Simulation summary

Calculations on nickel silver selenide (Ni<sub>4</sub>AgSe<sub>8</sub>) [#216] with hybrid DFT (HSE06) (remark: doubtful: the cells may be in different spin or electronic states, so their differences needn't come from the stated change) yield a formation energy of -0.3 eV per atom. With DFT-PBEsol, we obtain for alpha-Pd<sub>3</sub>Nb a volume of 15 Å³ per atom. Measurements on Pd3Nb (I4/mmm) find a volume of 14.90 Å³/atom (diffraction). Calculations on Mg3LiAg2 [P4/mmm] with OFR2 yield a formation energy of -0.2 eV per atom. Calculations on platinum palladium germanide (Pt<sub>3</sub>PdGe<sub>4</sub>) [#6] with DFT (r2SCAN) yield a bulk modulus of 153 GPa. Calculations on BiSb<sub>3</sub>P<sub>4</sub>Te<sub>4</sub> [#1] with rVV10 yield a formation energy of 0.1 eV per atom. With hybrid DFT (HSE06), we obtain for La2ZrN2Se2 [I4/mmm] a lattice constant a of 4.280 Å, a lattice constant c of 15.36 Å, a density of 6.549 g/cm³ and a mean distance to the nearest neighbour of 2.490 Å. Calculations on iron germanide (FeGe<sub>2</sub>) [#123] (FM) with MS0 yield a net magnetic moment of 0.6 μB per atom. Calculations on the Pd-Pt-Fe compound Pd<sub>2</sub>PtFe<sub>5</sub> [#65] with DFT (r2SCAN) yield a density of states within about 0.2 eV of the Fermi level of 0.683 states/eV per atom, a spin polarisation near the Fermi level of -63.57 % and a largest spin moment on one atom of 3.144 μB. With DFT-PBEsol, we obtain for Fe2CoCuB4 [Imm2] (-0.8% uniaxial strain along [100]) a density of states within about 0.2 eV of the Fermi level of 0.517 states/eV per atom, a spin polarisation near the Fermi level of -39.00 %, a largest spin moment on one atom of 0.864 μB, an energy relative to the unstrained cell of 0.445 meV/atom and a uniaxial stress, positive in tension of -2.075 GPa. Calculations on C<sub>10</sub>H<sub>4</sub>As<sub>2</sub>S<sub>2</sub> [#14] with r2SCAN+D3(BJ) yield a calculated band gap of 0.0 eV. Calculations on magnesium ruthenium hydride (Mg<sub>2</sub>RuH<sub>6</sub>) [#225] (pressure: 12 GPa) with WC yield a mean electron effective mass of 0.70 electron masses. Calculations on Pb2CoPO6 [Fm-3m] with vdW-DF2 yield a net magnetic moment of 0.4 μB per atom.